DFT results

When LaFe₅ in P6/mmm is calculated with PET-OMat-S (machine-learned potential), the isotropic shear modulus μ (Hill approximation) is 43.95 GPa, the Hill Young's modulus EH is 113.6 GPa, the elastic stiffness coefficient c11 is 133.8 GPa, the elastic stiffness coefficient c12 is 56.82 GPa, the elastic stiffness coefficient c13 is 69.71 GPa and the elastic stiffness coefficient c33 is 167.4 GPa.

When CoAg in R3̄m (under 6 GPa) is calculated with MACE-MPA-0 (machine-learned potential), the volume is 14.1 Å^3/atom.

When Cs6ZnSnS6 in Cm is calculated with HSE06@PBE, the calculated bandgap is 3.07 eV.

We ran GGA-PBE on CdZn₃B in P6/mmm (under 6 GPa) and found that its volume is 14.3 Å^3/atom.

When RbAuC₂N₂ in R3̄ is calculated with PBE0@PBE, the calculated smallest valence-to-conduction band gap at the same k-point is 5.066 eV.

When Zn₃S₂Te in I4̄m2 is calculated with HSEsol, the calculated smallest valence-to-conduction band gap at the same k-point is 1.948 eV.

We ran revPBE on PbSrTi₂O₆ in P4/mmm (under 5 GPa) and found that its calculated bandgap is 1.58 eV. In the lab, Pb0.5Sr0.5TiO3 (alloy) shows an optical gap of 3.55 eV (film).

When VAsCl in Amm2 (-4.5% biaxial strain in the (100) plane) is calculated with r²SCAN+rVV10, the net spin moment is 0.05 Bohr magnetons per atom.

When Li3Sb in Fm-3m is calculated with SevenNet-0 (machine-learned potential), the incompressibility is 39 GPa.

We ran GGA-PBEsol on La₄B₂N₅ in C2/m and found that its a-axis length is 12.54 Å, its b lattice parameter is 3.643 Å, its cell length c is 9.099 Å, its ρ_calc is 6.705 g/cm^3, its mean nearest-neighbor separation is 1.940 Å and its angle between the a and c axes of the conventional cell is 129.5 °.

We ran GGA-PBEsol on MgCd5S6 in P3m1 and found that its ρ_calc is 4.425 g/cm^3, its mean nearest-neighbor separation is 2.502 Å, its a-axis length is 4.109 Å, its cell length c is 19.99 Å and its S-site bond length averaged over the 4 nearest neighbours is 2.511 Å.

When SnWO₅ in Cm is calculated with r²SCAN, the heat of formation is -1.95 eV/atom.

When YInO3 in R32 is calculated with AM05, the calculated smallest valence-to-conduction band gap at the same k-point is 2.845 eV.

We ran r²SCAN on Li₂TaNbO₆ in R3̄ and found that its calculated smallest valence-to-conduction band gap at the same k-point is 3.470 eV.

We ran HSE06+D3(BJ)-ATM on zinc blende germanium carbide in F4̄3m and found that its calculated bandgap is 2.39 eV.

We ran r²SCAN on PtCu in Pm-3m and found that its ρ_calc is 16.00 g/cm^3, its mean nearest-neighbor separation is 2.593 Å, its a-axis length is 2.994 Å and its minimum Pt–neighbor distance d_min is 2.593 Å. As measured, PtCu (rhombohedral mineral, R-3m) has a density of 15.63 g/cm³ (calculated from X-ray cell).

When HgZnTe₂ in P4̄m2 (uniaxial strain ∥ [110]: -1.5%) is calculated with PBE+D4, the frequency of the lowest Γ-point optical mode (negative values denote imaginary frequencies) is -102.0 cm^-1.

We ran GGA-PBE on ScVAs2 in R-3m (+0.8% biaxial strain in the (0001) plane) and found that its net spin moment is 0.44 Bohr magnetons per atom.

We ran GGA-PBEsol on Mn₂PCl in P3m1 (remark: not the ground state) and found that its average DOS within approximately ±0.2 eV of the Fermi level is 0.696 states/eV per atom, its mean Fermi velocity ⟨vF⟩ is 1.465 10⁵ m/s, its spin polarization near the Fermi level is -72.90 % and its maximum local spin moment is 3.683 μB.

When MgZnW₂O₈ in P2 is calculated with LDA (remark: doubtful: it includes the strain energy of another functional's geometry), the heat of formation is -2.55 eV/atom.

When PtNiGe in Pm (+1% uniaxial strain along [001]) is calculated with SevenNet-0 (machine-learned potential), the volume is 14.3 Å^3/atom.

We ran SevenNet-0 (machine-learned potential) on ZnMnS₂ in R3m (remark: not the ground state) and found that its volume is 21.1 Å^3/atom.

When a nanosheet of GST124 is calculated with HSEsol, the calculated bandgap is 1.07 eV.

When NaFe₂O₃ in P3̄m1 (uniaxial strain ∥ [11̄00]: +1.5%) is calculated with GGA-PBE (remark: not the ground state), the a-axis length is 3.099 Å, the cell length c is 7.866 Å, the ρ_calc is 4.685 g/cm^3, the mean nearest-neighbor separation is 2.133 Å, the shortest Na–neighbor distance in the first coordination shell is 2.401 Å and the largest Na–ligand distance in the first coordination shell is 2.417 Å. Experimentally, unstrained NaFe2O3 (P-3m1) has a = 3.047, c = 7.778 Å (diffraction).

When In₆TeSe₂S₃ in Cm (uniaxial strain ∥ [100]: -1.2%) is calculated with LDA (remark: doubtful: the gap is so narrow that the bands may be inverted), the electron band mass is 0.06 m0.

When L12 MgAg3 in Pm-3m (+1.5% biaxial strain in the (001) plane) is calculated with TPSS, the average DOS within approximately ±0.2 eV of the Fermi level is 0.291 states/eV per atom, the mean Fermi velocity ⟨vF⟩ is 12.24 10⁵ m/s and the half-trace of the in-plane stress tensor (compression negative) is 1.318 GPa.

We ran LDA on Al₂BN₃ in P6₃mc and found that its calculated bandgap is 4.28 eV.

When HfTiN in Pmn2₁ (uniaxial strain ∥ [010]: +0.8%) is calculated with r²SCAN, the largest N–ligand distance in the first coordination shell is 2.220 Å and the ⟨ε⊥⟩ is -0.338 %.

When HfZrNb2O8 in Pmm2 is calculated with GGA-PBE (remark: doubtful: it includes the strain energy of another functional's geometry), the heat of formation is -2.89 eV/atom.

When Cu₂InGaO₄ in P3̄m1 is calculated with GGA-PBE, the a-axis length is 3.190 Å, the cell length c is 11.68 Å, the ρ_calc is 6.064 g/cm^3 and the mean nearest-neighbor separation is 1.927 Å.

We ran GGA-PBEsol on a nanosheet of GeSc₂Se₂Te₂ and found that its frequency of the lowest Γ-point optical mode (negative values denote imaginary frequencies) is 27.85 cm^-1.

We ran PET-MAD-S 1.6 (machine-learned potential) on Co₃PtGeSi₃ in R3 (biaxially strained by -1.2% in the (0001) plane) and found that its total energy per atom referenced to zero strain is 2.284 meV per atom and its half-trace of the in-plane stress tensor (compression negative) is -2.724 GPa.